Calculated properties

ScCuGe in #189 | r²SCAN | lattice constant a: 6.498 Å | c-axis length: 3.961 Å [lab value: a = 6.518 Å (Guinier powder X-ray diffraction)]
ZB Al$_{0.67}$Sc$_{0.33}$N containing 2.08% lutetium (cation basis), stress-free, one quasi-random Al31Sc16LuN48 cell | r²SCAN (remark: not checked against measurements) | a: 4.553 Å
wurtzite Al$_{0.67}$Sc$_{0.33}$N with 4.17% B on the cation sublattice, stress-free, one quasi-random Al30Sc16B2N48 cell | HSE06 (remark: not checked against measurements) | a: 3.266 Å | unit-cell parameter c: 4.915 Å
polar orthorhombic HfO$_2$ (space group 29) with cation-site Ba at 3.12% and compensating O vacancies on 1.56% of the O sublattice, (001) film at -2% biaxial strain, one quasi-random Hf31BaO63 cell | PBEsol (remark: not checked against measurements) | a: 5.144 Å | cell parameter b: 4.920 Å | unit-cell parameter c: 5.138 Å
wurtzite-structure GaN containing 8.33 at.% zinc and 8.33 at.% silicon relative to total cations, (0001) film at +2% biaxial strain, one quasi-random Ga40Zn4Si4N48 cell | PBEsol (remark: not checked against measurements) | a: 3.231 Å | unit-cell parameter c: 5.116 Å
TiSi2-type titanium digermanide, axes a < b < c | r²SCAN | lattice constant a: 5.034 Å | cell parameter along the b axis: 8.621 Å | c-axis length: 8.747 Å [lab value: a = 8.611, b = 5.031, c = 8.789 Å (powder XRD, on the paper's own axes)]
polar orthorhombic Hf$_{0.5}$Zr$_{0.5}$O$_2$ (space group 29) with cation-site Ga at 12.5% and compensating O vacancies on 3.12% of the O sublattice, (001) film at +2% biaxial strain, one quasi-random Hf14Zr14Ga4O62 cell | r2SCAN+rVV10 (remark: not checked against measurements; the polar phase is strongly distorted) | a: 5.356 Å | cell parameter b: 5.115 Å | unit-cell parameter c: 5.005 Å
perovskite modification of GdAlO$_3$, stress-free, space group Pnma, pseudocubic axes a ≤ b ≤ c | PBEsol | lattice constant a: 3.704 Å | unit-cell edge length b: 3.719 Å | c-axis length: 3.719 Å | V$_{cell}$/Z: 51.23 Å^3
rutile TiO2 with 2 Y for Ti and 1 O vacancy in 8 formula units, lowest arrangement found, (001) film at 0% biaxial strain, space group Imm2, the ideal rutile cell's axes a ≤ b | r2SCAN+rVV10 (remark: not checked against measurements) | lattice constant a: 4.746 Å | unit-cell edge length b: 4.746 Å | c-axis length: 3.143 Å | V$_{cell}$/Z: 35.20 Å^3 | maximum absolute deviation of the lattice angles α, β, γ from 90°: 6.1 deg
rutile TiO$_2$ with 1 Ti replaced by Al and 1 interstitial hydrogen in a supercell of 8 formula units, lowest arrangement found, (101) film clamped to the lattice of RuO2, space group P1, the ideal rutile cell's axes | PBEsol (remark: not checked against measurements; for one orientation of the dopants) | lattice constant a: 4.663 Å | unit-cell edge length b: 4.407 Å | c-axis length: 2.944 Å | V$_{cell}$/Z: 30.25 Å^3 | maximum absolute deviation of the lattice angles α, β, γ from 90°: 0.8 deg
anion-doped polar o-HfO$_2$ with 3.12% of the anion sites occupied by N and 1.56% of the O sites vacant as charge compensation, (001) film at +2% biaxial strain, Hf32O61N2 cell | PBEsol (remark: not checked against measurements) | a: 5.329 Å | cell parameter b: 5.120 Å | unit-cell parameter c: 5.000 Å
polar orthorhombic (Pca21) Hf0.25Zr0.75O2 with Ba on 6.25% of the cation sites and compensating vacancies on 3.12% of the O sites, stress-free, one quasi-random Zr23Hf7Ba2O62 cell | HSE06 (remark: not checked against measurements) | a: 5.309 Å | cell parameter b: 5.055 Å | unit-cell parameter c: 5.141 Å
layered hexagonal (held flat) GaN with B on 8.33% of the cation sites, clamped to the wurtzite phase's (0001) plane at -3% biaxial strain, one quasi-random Ga44B4N48 cell | PBEsol (remark: not checked against measurements) | a: 3.036 Å | unit-cell parameter c: 6.041 Å
polar orthorhombic (Pca21) Hf0.5Zr0.5O2 with Ge on 6.25% of the cation sites and Ti on 6.25% of the cation sites, stress-free, one quasi-random Hf14Zr14Ge2Ti2O64 cell | PBEsol (remark: not checked against measurements) | a: 5.261 Å | cell parameter b: 4.990 Å | unit-cell parameter c: 5.033 Å
rock salt Al0.75Sc0.25N with Hf on 6.25% of the cation sites and compensating vacancies on 2.08% of the cation sites, stress-free, one quasi-random Al32Sc12Hf3N48 cell | PBEsol (remark: not checked against measurements) | a: 4.212 Å
polar orthorhombic (Pca21) Hf0.5Zr0.5O2 with Ge on 6.25% of the cation sites, (001) film at -1% biaxial strain, one quasi-random Hf15Zr15Ge2O64 cell | LDA (remark: not checked against measurements) | a: 5.162 Å | cell parameter b: 4.927 Å | unit-cell parameter c: 5.037 Å
w-AlN with 18.8% Zr and 6.25% compensating vacancies on the cation sublattice, stress-free, one quasi-random Al36Zr9N48 cell | r2SCAN+rVV10 (remark: not checked against measurements) | a: 3.221 Å | unit-cell parameter c: 4.964 Å
rutile TiO2, (001) film clamped to the lattice of IrO2, space group P42/mnm, the ideal rutile cell's axes a ≤ b | r2SCAN+rVV10 (remark: not checked against measurements) | lattice constant a: 4.474 Å | unit-cell edge length b: 4.474 Å | c-axis length: 3.002 Å | V$_{cell}$/Z: 30.04 Å^3
wurtzite Al$_{0.75}$Sc$_{0.25}$N with 8.33% In on the cation sublattice, stress-free, one quasi-random Al32Sc12In4N48 cell | HSE06 (remark: not checked against measurements) | a: 3.251 Å | unit-cell parameter c: 5.076 Å
planar-constrained hexagonal h-AlN with 4.17% of the cations replaced by B, stress-free, one quasi-random Al46B2N48 cell | r2SCAN+rVV10 (remark: not checked against measurements) | a: 3.247 Å | unit-cell parameter c: 4.197 Å
Ruddlesden-Popper Sr4Ti3O10 with 1 Zr for Ti in 2 formula units, stress-free, space group C2/m, the ideal Ruddlesden-Popper cell's axes a ≤ b | PBEsol (remark: not checked against measurements) | lattice constant a: 3.908 Å | unit-cell edge length b: 3.908 Å | c-axis length: 28.330 Å | V$_{cell}$/Z: 216.33 Å^3 | average cation–anion–cation bond angle between linked octahedra: 172.5 deg
non-centrosymmetric orthorhombic ZrO$_2$ (Pca2_1) with a cation-site La fraction of 12.5%, a compensating O-site vacancy fraction of 3.12% and the dopants filling neighbouring cation sheets one at a time perpendicular to the a direction, stress-free, Zr28La4O62 cell | r²SCAN (remark: not checked against measurements; a more distorted form of the stress-free polar phase is lower) | a: 5.324 Å | cell parameter b: 5.162 Å | unit-cell parameter c: 5.161 Å
rutile TiO2 with 2 Ga for Ti and 1 O vacancy in 12 formula units, lowest arrangement found, stress-free, space group Pmm2, the ideal rutile cell's axes a ≤ b | r2SCAN+rVV10 (remark: not checked against measurements) | lattice constant a: 4.581 Å | unit-cell edge length b: 4.581 Å | c-axis length: 2.960 Å | V$_{cell}$/Z: 31.04 Å^3 | maximum absolute deviation of the lattice angles α, β, γ from 90°: 1.2 deg
Al (aluminum) in #225 | PBEsol | lattice constant a: 4.016 Å [lab value: a = 4.04 Å]